Compound	Symmetry	Method	Remark	Result	expt.
GeSeS	P2_1/c	r²SCAN+D4	-	phononic thermal conductivity κ_ph parallel to the crystallographic a axis at room temperature from the BTE at the r2SCAN level 0.76 W/(m·K); b-axis κ_l at room temperature obtained by solving the BTE with the r²SCAN functional 1.50 W/(m·K); c-axis lattice thermal conductivity at room temperature from the Boltzmann transport equation with r2SCAN 3.17 W/(m·K); Γ_4ph/Γ_total of heat-carrying phonons at room temperature (r2SCAN, BTE) 16.6 %; MFP below which phonons contribute 50% of κ_lat at room temperature (r²SCAN, BTE) 16.1 nm; Tr(κ_L)/3 of the isotopically pure material at room temperature (BTE, r2SCAN functional) 1.79 W/(m·K)	-
Nd3BiO4Cl4	Pmm2	r2SCAN meta-GGA	-	phononic thermal conductivity κ_ph parallel to the crystallographic a axis at room temperature from the BTE at the r2SCAN level 5.93 W/(m·K); b-axis κ_l at room temperature obtained by solving the BTE with the r²SCAN functional 4.23 W/(m·K); c-axis lattice thermal conductivity at room temperature from the Boltzmann transport equation with r2SCAN 1.22 W/(m·K); MFP below which phonons contribute 50% of κ_lat at room temperature (r²SCAN, BTE) 15.2 nm; Tr(κ_L)/3 of the isotopically pure material at room temperature (BTE, r2SCAN functional) 3.84 W/(m·K); four-phonon contribution to the total scattering rate of heat-carrying phonons at room temperature (r2SCAN) 6.56 %	-
Ga2Si2O7	P2_1/c	r2SCAN meta-GGA	-	phononic thermal conductivity κ_ph parallel to the crystallographic a axis at room temperature from the BTE at the r2SCAN level 10.68 W/(m·K); b-axis κ_l at room temperature obtained by solving the BTE with the r²SCAN functional 10.44 W/(m·K); c-axis lattice thermal conductivity at room temperature from the Boltzmann transport equation with r2SCAN 8.98 W/(m·K); MFP below which phonons contribute 50% of κ_lat at room temperature (r²SCAN, BTE) 75.1 nm; Tr(κ_L)/3 of the isotopically pure material at room temperature (BTE, r2SCAN functional) 10.24 W/(m·K); Γ_4ph/Γ_total of heat-carrying phonons at room temperature (r2SCAN, BTE) 6.3 %	-
CuPt-ordered AlGaAs2	-	r2SCAN meta-GGA	-	phononic thermal conductivity κ_ph parallel to the crystallographic a axis at room temperature from the BTE at the r2SCAN level 46.25 W/(m·K); b-axis κ_l at room temperature obtained by solving the BTE with the r²SCAN functional 46.25 W/(m·K); c-axis lattice thermal conductivity at room temperature from the Boltzmann transport equation with r2SCAN 39.22 W/(m·K); MFP below which phonons contribute 50% of κ_lat at room temperature (r²SCAN, BTE) 189.8 nm; Tr(κ_L)/3 of the isotopically pure material at room temperature (BTE, r2SCAN functional) 44.79 W/(m·K); Γ_4ph/Γ_total of heat-carrying phonons at room temperature (r2SCAN, BTE) 10.1 %	Al0.5Ga0.5As (alloy, F-43m): thermal conductivity 11 W/(m K) (alloy)
tetradymite-type Sb2Te2Se	R-3m	r²SCAN+rVV10	-	phononic thermal conductivity κ_ph parallel to the crystallographic a axis at room temperature from the BTE at the r2SCAN level 2.54 W/(m·K); b-axis κ_l at room temperature obtained by solving the BTE with the r²SCAN functional 2.54 W/(m·K); c-axis lattice thermal conductivity at room temperature from the Boltzmann transport equation with r2SCAN 0.68 W/(m·K); MFP below which phonons contribute 50% of κ_lat at room temperature (r²SCAN, BTE) 21.0 nm; Tr(κ_L)/3 of the isotopically pure material at room temperature (BTE, r2SCAN functional) 1.93 W/(m·K); Γ_4ph/Γ_total of heat-carrying phonons at room temperature (r2SCAN, BTE) 9.0 %	-
SrTiP2O8	C2/c	r2SCAN meta-GGA	-	phononic thermal conductivity κ_ph parallel to the crystallographic a axis at room temperature from the BTE at the r2SCAN level 1.90 W/(m·K); b-axis κ_l at room temperature obtained by solving the BTE with the r²SCAN functional 3.42 W/(m·K); c-axis lattice thermal conductivity at room temperature from the Boltzmann transport equation with r2SCAN 2.52 W/(m·K); MFP below which phonons contribute 50% of κ_lat at room temperature (r²SCAN, BTE) 12.6 nm; Tr(κ_L)/3 of the isotopically pure material at room temperature (BTE, r2SCAN functional) 2.61 W/(m·K); Γ_4ph/Γ_total of heat-carrying phonons at room temperature (r2SCAN, BTE) 10.3 %	-
ZnK4P2	R-3m	r²SCAN+rVV10	-	phononic thermal conductivity κ_ph parallel to the crystallographic a axis at room temperature from the BTE at the r2SCAN level 1.69 W/(m·K); b-axis κ_l at room temperature obtained by solving the BTE with the r²SCAN functional 1.69 W/(m·K); c-axis lattice thermal conductivity at room temperature from the Boltzmann transport equation with r2SCAN 1.41 W/(m·K); MFP below which phonons contribute 50% of κ_lat at room temperature (r²SCAN, BTE) 16.3 nm; Tr(κ_L)/3 of the isotopically pure material at room temperature (BTE, r2SCAN functional) 1.60 W/(m·K); Γ_4ph/Γ_total of heat-carrying phonons at room temperature (r2SCAN, BTE) 9.5 %	-
olivine-type Ca2GeO4	-	r2SCAN meta-GGA	-	phononic thermal conductivity κ_ph parallel to the crystallographic a axis at room temperature from the BTE at the r2SCAN level 5.09 W/(m·K); b-axis κ_l at room temperature obtained by solving the BTE with the r²SCAN functional 7.96 W/(m·K); c-axis lattice thermal conductivity at room temperature from the Boltzmann transport equation with r2SCAN 8.07 W/(m·K); MFP below which phonons contribute 50% of κ_lat at room temperature (r²SCAN, BTE) 48.1 nm; Tr(κ_L)/3 of the isotopically pure material at room temperature (BTE, r2SCAN functional) 7.17 W/(m·K); Γ_4ph/Γ_total of heat-carrying phonons at room temperature (r2SCAN, BTE) 3.3 %	Ca2GeO4 (cunyite, Pnma): thermal conductivity 3 W/(m K) (298 K, Cr4+-doped laser crystal)
ZnCu2GeTeS3	Cm	r2SCAN meta-GGA	-	phononic thermal conductivity κ_ph parallel to the crystallographic a axis at room temperature from the BTE at the r2SCAN level 7.29 W/(m·K); b-axis κ_l at room temperature obtained by solving the BTE with the r²SCAN functional 5.82 W/(m·K); c-axis lattice thermal conductivity at room temperature from the Boltzmann transport equation with r2SCAN 6.60 W/(m·K); MFP below which phonons contribute 50% of κ_lat at room temperature (r²SCAN, BTE) 132.4 nm; Tr(κ_L)/3 of the isotopically pure material at room temperature (BTE, r2SCAN functional) 6.58 W/(m·K); Γ_4ph/Γ_total of heat-carrying phonons at room temperature (r2SCAN, BTE) 13.0 %	-
AlCu2BSe4	I-4	r2SCAN meta-GGA	-	phononic thermal conductivity κ_ph parallel to the crystallographic a axis at room temperature from the BTE at the r2SCAN level 4.87 W/(m·K); b-axis κ_l at room temperature obtained by solving the BTE with the r²SCAN functional 4.87 W/(m·K); c-axis lattice thermal conductivity at room temperature from the Boltzmann transport equation with r2SCAN 5.37 W/(m·K); MFP below which phonons contribute 50% of κ_lat at room temperature (r²SCAN, BTE) 112.2 nm; Tr(κ_L)/3 of the isotopically pure material at room temperature (BTE, r2SCAN functional) 5.12 W/(m·K); Γ_4ph/Γ_total of heat-carrying phonons at room temperature (r2SCAN, BTE) 8.6 %	-
Cd2CaSb2	P-3m1	r2SCAN meta-GGA	-	phononic thermal conductivity κ_ph parallel to the crystallographic a axis at room temperature from the BTE at the r2SCAN level 2.13 W/(m·K); b-axis κ_l at room temperature obtained by solving the BTE with the r²SCAN functional 2.13 W/(m·K); c-axis lattice thermal conductivity at room temperature from the Boltzmann transport equation with r2SCAN 1.56 W/(m·K); MFP below which phonons contribute 50% of κ_lat at room temperature (r²SCAN, BTE) 35.7 nm; Tr(κ_L)/3 of the isotopically pure material at room temperature (BTE, r2SCAN functional) 1.94 W/(m·K); Γ_4ph/Γ_total of heat-carrying phonons at room temperature (r2SCAN, BTE) 14.3 %	thermal conductivity 1.06 W/(m K) (295 K, less the electrons' part, measured total less a negligible Wiedemann-Franz part)
MgTeO4	P2/c	r²SCAN+rVV10	-	phononic thermal conductivity κ_ph parallel to the crystallographic a axis at room temperature from the BTE at the r2SCAN level 12.74 W/(m·K); b-axis κ_l at room temperature obtained by solving the BTE with the r²SCAN functional 11.48 W/(m·K); c-axis lattice thermal conductivity at room temperature from the Boltzmann transport equation with r2SCAN 17.42 W/(m·K); MFP below which phonons contribute 50% of κ_lat at room temperature (r²SCAN, BTE) 62.4 nm; Tr(κ_L)/3 of the isotopically pure material at room temperature (BTE, r2SCAN functional) 14.31 W/(m·K); Γ_4ph/Γ_total of heat-carrying phonons at room temperature (r2SCAN, BTE) 2.6 %	-
InSrIO6	P-31c	r2SCAN meta-GGA	-	phononic thermal conductivity κ_ph parallel to the crystallographic a axis at room temperature from the BTE at the r2SCAN level 6.06 W/(m·K); b-axis κ_l at room temperature obtained by solving the BTE with the r²SCAN functional 6.06 W/(m·K); c-axis lattice thermal conductivity at room temperature from the Boltzmann transport equation with r2SCAN 3.26 W/(m·K); MFP below which phonons contribute 50% of κ_lat at room temperature (r²SCAN, BTE) 38.8 nm; Tr(κ_L)/3 of the isotopically pure material at room temperature (BTE, r2SCAN functional) 5.14 W/(m·K); Γ_4ph/Γ_total of heat-carrying phonons at room temperature (r2SCAN, BTE) 5.6 %	-
X2 phase Y2SiO5	-	r2SCAN meta-GGA	-	phononic thermal conductivity κ_ph parallel to the crystallographic a axis at room temperature from the BTE at the r2SCAN level 3.72 W/(m·K); b-axis κ_l at room temperature obtained by solving the BTE with the r²SCAN functional 3.94 W/(m·K); c-axis lattice thermal conductivity at room temperature from the Boltzmann transport equation with r2SCAN 3.63 W/(m·K); MFP below which phonons contribute 50% of κ_lat at room temperature (r²SCAN, BTE) 27.7 nm; Tr(κ_L)/3 of the isotopically pure material at room temperature (BTE, r2SCAN functional) 3.76 W/(m·K); Γ_4ph/Γ_total of heat-carrying phonons at room temperature (r2SCAN, BTE) 7.0 %	thermal conductivity 4.4 W/(m K) (295 K)
HgBaO2	R-3m	r2SCAN meta-GGA	-	phononic thermal conductivity κ_ph parallel to the crystallographic a axis at room temperature from the BTE at the r2SCAN level 5.93 W/(m·K); b-axis κ_l at room temperature obtained by solving the BTE with the r²SCAN functional 5.93 W/(m·K); c-axis lattice thermal conductivity at room temperature from the Boltzmann transport equation with r2SCAN 9.91 W/(m·K); MFP below which phonons contribute 50% of κ_lat at room temperature (r²SCAN, BTE) 64.6 nm; Tr(κ_L)/3 of the isotopically pure material at room temperature (BTE, r2SCAN functional) 7.29 W/(m·K); Γ_4ph/Γ_total of heat-carrying phonons at room temperature (r2SCAN, BTE) 13.6 %	-
Ga5As3Te3	Pmm2	r2SCAN meta-GGA	without scattering by electrons	phononic thermal conductivity κ_ph parallel to the crystallographic a axis at room temperature from the BTE at the r2SCAN level 10.54 W/(m·K); b-axis κ_l at room temperature obtained by solving the BTE with the r²SCAN functional 4.34 W/(m·K); c-axis lattice thermal conductivity at room temperature from the Boltzmann transport equation with r2SCAN 5.19 W/(m·K); Tr(κ_L)/3 of the isotopically pure material at room temperature (BTE, r2SCAN functional) 6.92 W/(m·K); largest eigenvalue of κ_lat (r2SCAN, phonon BTE, T = 300 K) 10.54 W/(m·K)	-
AlCdSbTe	R3m	r²SCAN+rVV10	-	phononic thermal conductivity κ_ph parallel to the crystallographic a axis at room temperature from the BTE at the r2SCAN level 9.11 W/(m·K); b-axis κ_l at room temperature obtained by solving the BTE with the r²SCAN functional 9.11 W/(m·K); c-axis lattice thermal conductivity at room temperature from the Boltzmann transport equation with r2SCAN 6.56 W/(m·K); MFP below which phonons contribute 50% of κ_lat at room temperature (r²SCAN, BTE) 54.1 nm; Tr(κ_L)/3 of the isotopically pure material at room temperature (BTE, r2SCAN functional) 8.42 W/(m·K); Γ_4ph/Γ_total of heat-carrying phonons at room temperature (r2SCAN, BTE) 21.3 %	-
Sc2Sr2Ge2O	I4/mmm	r2SCAN meta-GGA	without scattering by electrons; metallic, and in good metals electrons carry most of the heat; the lattice part leaves out scattering by electrons, so may be too high	phononic thermal conductivity κ_ph parallel to the crystallographic a axis at room temperature from the BTE at the r2SCAN level 8.42 W/(m·K); b-axis κ_l at room temperature obtained by solving the BTE with the r²SCAN functional 8.42 W/(m·K); c-axis lattice thermal conductivity at room temperature from the Boltzmann transport equation with r2SCAN 2.60 W/(m·K); Tr(κ_L)/3 of the isotopically pure material at room temperature (BTE, r2SCAN functional) 6.61 W/(m·K); largest eigenvalue of κ_lat (r2SCAN, phonon BTE, T = 300 K) 8.42 W/(m·K)	-
Rb2SiAs2	Ibam	r2SCAN meta-GGA	-	phononic thermal conductivity κ_ph parallel to the crystallographic a axis at room temperature from the BTE at the r2SCAN level 0.80 W/(m·K); b-axis κ_l at room temperature obtained by solving the BTE with the r²SCAN functional 0.66 W/(m·K); c-axis lattice thermal conductivity at room temperature from the Boltzmann transport equation with r2SCAN 2.44 W/(m·K); MFP below which phonons contribute 50% of κ_lat at room temperature (r²SCAN, BTE) 16.0 nm; Tr(κ_L)/3 of the isotopically pure material at room temperature (BTE, r2SCAN functional) 1.31 W/(m·K); Γ_4ph/Γ_total of heat-carrying phonons at room temperature (r2SCAN, BTE) 10.4 %	-
Y4SeS5	C2/m	r2SCAN meta-GGA	-	phononic thermal conductivity κ_ph parallel to the crystallographic a axis at room temperature from the BTE at the r2SCAN level 3.44 W/(m·K); b-axis κ_l at room temperature obtained by solving the BTE with the r²SCAN functional 6.61 W/(m·K); c-axis lattice thermal conductivity at room temperature from the Boltzmann transport equation with r2SCAN 1.97 W/(m·K); MFP below which phonons contribute 50% of κ_lat at room temperature (r²SCAN, BTE) 23.8 nm; Tr(κ_L)/3 of the isotopically pure material at room temperature (BTE, r2SCAN functional) 3.90 W/(m·K); Γ_4ph/Γ_total of heat-carrying phonons at room temperature (r2SCAN, BTE) 6.4 %	-
Cd5OS4	I-4m2	r2SCAN meta-GGA	-	phononic thermal conductivity κ_ph parallel to the crystallographic a axis at room temperature from the BTE at the r2SCAN level 6.94 W/(m·K); b-axis κ_l at room temperature obtained by solving the BTE with the r²SCAN functional 6.94 W/(m·K); c-axis lattice thermal conductivity at room temperature from the Boltzmann transport equation with r2SCAN 4.38 W/(m·K); MFP below which phonons contribute 50% of κ_lat at room temperature (r²SCAN, BTE) 72.7 nm; Tr(κ_L)/3 of the isotopically pure material at room temperature (BTE, r2SCAN functional) 6.25 W/(m·K); Γ_4ph/Γ_total of heat-carrying phonons at room temperature (r2SCAN, BTE) 28.4 %	-
GaCuSr2O3S	P4/nmm	r2SCAN meta-GGA	-	phononic thermal conductivity κ_ph parallel to the crystallographic a axis at room temperature from the BTE at the r2SCAN level 3.52 W/(m·K); b-axis κ_l at room temperature obtained by solving the BTE with the r²SCAN functional 3.52 W/(m·K); c-axis lattice thermal conductivity at room temperature from the Boltzmann transport equation with r2SCAN 1.43 W/(m·K); MFP below which phonons contribute 50% of κ_lat at room temperature (r²SCAN, BTE) 6.6 nm; Tr(κ_L)/3 of the isotopically pure material at room temperature (BTE, r2SCAN functional) 2.83 W/(m·K); Γ_4ph/Γ_total of heat-carrying phonons at room temperature (r2SCAN, BTE) 16.6 %	-
Ho2SeS2	Immm	r2SCAN meta-GGA	-	phononic thermal conductivity κ_ph parallel to the crystallographic a axis at room temperature from the BTE at the r2SCAN level 7.81 W/(m·K); b-axis κ_l at room temperature obtained by solving the BTE with the r²SCAN functional 7.42 W/(m·K); c-axis lattice thermal conductivity at room temperature from the Boltzmann transport equation with r2SCAN 4.41 W/(m·K); MFP below which phonons contribute 50% of κ_lat at room temperature (r²SCAN, BTE) 75.0 nm; Tr(κ_L)/3 of the isotopically pure material at room temperature (BTE, r2SCAN functional) 6.59 W/(m·K); four-phonon contribution to the total scattering rate of heat-carrying phonons at room temperature (r2SCAN) 11.3 %	-
Ga2TeSe2	I4_1md	r²SCAN+rVV10	-	phononic thermal conductivity κ_ph parallel to the crystallographic a axis at room temperature from the BTE at the r2SCAN level 3.14 W/(m·K); b-axis κ_l at room temperature obtained by solving the BTE with the r²SCAN functional 3.14 W/(m·K); c-axis lattice thermal conductivity at room temperature from the Boltzmann transport equation with r2SCAN 3.01 W/(m·K); MFP below which phonons contribute 50% of κ_lat at room temperature (r²SCAN, BTE) 97.9 nm; Tr(κ_L)/3 of the isotopically pure material at room temperature (BTE, r2SCAN functional) 3.15 W/(m·K); Γ_4ph/Γ_total of heat-carrying phonons at room temperature (r2SCAN, BTE) 14.3 %	-
InRb2Ge4As7	Cm	r²SCAN+rVV10	without scattering by electrons	phononic thermal conductivity κ_ph parallel to the crystallographic a axis at room temperature from the BTE at the r2SCAN level 0.38 W/(m·K); b-axis κ_l at room temperature obtained by solving the BTE with the r²SCAN functional 3.28 W/(m·K); c-axis lattice thermal conductivity at room temperature from the Boltzmann transport equation with r2SCAN 0.93 W/(m·K); Tr(κ_L)/3 of the isotopically pure material at room temperature (BTE, r2SCAN functional) 1.56 W/(m·K); largest eigenvalue of κ_lat (r2SCAN, phonon BTE, T = 300 K) 3.28 W/(m·K)	-
chalcopyrite MgGeP2	-	r2SCAN meta-GGA	-	phononic thermal conductivity κ_ph parallel to the crystallographic a axis at room temperature from the BTE at the r2SCAN level 22.54 W/(m·K); b-axis κ_l at room temperature obtained by solving the BTE with the r²SCAN functional 22.54 W/(m·K); c-axis lattice thermal conductivity at room temperature from the Boltzmann transport equation with r2SCAN 25.86 W/(m·K); MFP below which phonons contribute 50% of κ_lat at room temperature (r²SCAN, BTE) 195.7 nm; Tr(κ_L)/3 of the isotopically pure material at room temperature (BTE, r2SCAN functional) 24.98 W/(m·K); Γ_4ph/Γ_total of heat-carrying phonons at room temperature (r2SCAN, BTE) 6.4 %	-
ZnCd3S4	P-43m	r2SCAN meta-GGA	-	phononic thermal conductivity κ_ph parallel to the crystallographic a axis at room temperature from the BTE at the r2SCAN level 10.59 W/(m·K); b-axis κ_l at room temperature obtained by solving the BTE with the r²SCAN functional 10.59 W/(m·K); c-axis lattice thermal conductivity at room temperature from the Boltzmann transport equation with r2SCAN 10.59 W/(m·K); MFP below which phonons contribute 50% of κ_lat at room temperature (r²SCAN, BTE) 138.6 nm; Tr(κ_L)/3 of the isotopically pure material at room temperature (BTE, r2SCAN functional) 11.09 W/(m·K); Γ_4ph/Γ_total of heat-carrying phonons at room temperature (r2SCAN, BTE) 28.0 %	-
M-TaYO4	C2/c	r2SCAN meta-GGA	-	phononic thermal conductivity κ_ph parallel to the crystallographic a axis at room temperature from the BTE at the r2SCAN level 6.43 W/(m·K); b-axis κ_l at room temperature obtained by solving the BTE with the r²SCAN functional 4.36 W/(m·K); c-axis lattice thermal conductivity at room temperature from the Boltzmann transport equation with r2SCAN 6.34 W/(m·K); MFP below which phonons contribute 50% of κ_lat at room temperature (r²SCAN, BTE) 21.8 nm; Tr(κ_L)/3 of the isotopically pure material at room temperature (BTE, r2SCAN functional) 5.63 W/(m·K); Γ_4ph/Γ_total of heat-carrying phonons at room temperature (r2SCAN, BTE) 5.4 %	-
CdIn2SnAs4	I-42m	r²SCAN+rVV10	without scattering by electrons	phononic thermal conductivity κ_ph parallel to the crystallographic a axis at room temperature from the BTE at the r2SCAN level 12.34 W/(m·K); b-axis κ_l at room temperature obtained by solving the BTE with the r²SCAN functional 12.34 W/(m·K); c-axis lattice thermal conductivity at room temperature from the Boltzmann transport equation with r2SCAN 12.05 W/(m·K); Tr(κ_L)/3 of the isotopically pure material at room temperature (BTE, r2SCAN functional) 12.37 W/(m·K); largest eigenvalue of κ_lat (r2SCAN, phonon BTE, T = 300 K) 12.34 W/(m·K)	-
SmBS3	Pna2_1	r2SCAN meta-GGA	-	phononic thermal conductivity κ_ph parallel to the crystallographic a axis at room temperature from the BTE at the r2SCAN level 1.67 W/(m·K); b-axis κ_l at room temperature obtained by solving the BTE with the r²SCAN functional 1.33 W/(m·K); c-axis lattice thermal conductivity at room temperature from the Boltzmann transport equation with r2SCAN 2.09 W/(m·K); MFP below which phonons contribute 50% of κ_lat at room temperature (r²SCAN, BTE) 27.2 nm; Tr(κ_L)/3 of the isotopically pure material at room temperature (BTE, r2SCAN functional) 1.72 W/(m·K); Γ_4ph/Γ_total of heat-carrying phonons at room temperature (r2SCAN, BTE) 11.0 %	-
CdBaPF	P4/nmm	r2SCAN meta-GGA	-	phononic thermal conductivity κ_ph parallel to the crystallographic a axis at room temperature from the BTE at the r2SCAN level 5.07 W/(m·K); b-axis κ_l at room temperature obtained by solving the BTE with the r²SCAN functional 5.07 W/(m·K); c-axis lattice thermal conductivity at room temperature from the Boltzmann transport equation with r2SCAN 2.77 W/(m·K); MFP below which phonons contribute 50% of κ_lat at room temperature (r²SCAN, BTE) 31.9 nm; Tr(κ_L)/3 of the isotopically pure material at room temperature (BTE, r2SCAN functional) 4.35 W/(m·K); Γ_4ph/Γ_total of heat-carrying phonons at room temperature (r2SCAN, BTE) 9.8 %	-
calcium ferrite-type Sc2SrO4	-	r2SCAN meta-GGA	-	phononic thermal conductivity κ_ph parallel to the crystallographic a axis at room temperature from the BTE at the r2SCAN level 5.44 W/(m·K); b-axis κ_l at room temperature obtained by solving the BTE with the r²SCAN functional 11.10 W/(m·K); c-axis lattice thermal conductivity at room temperature from the Boltzmann transport equation with r2SCAN 4.91 W/(m·K); MFP below which phonons contribute 50% of κ_lat at room temperature (r²SCAN, BTE) 26.3 nm; Tr(κ_L)/3 of the isotopically pure material at room temperature (BTE, r2SCAN functional) 7.18 W/(m·K); Γ_4ph/Γ_total of heat-carrying phonons at room temperature (r2SCAN, BTE) 3.9 %	-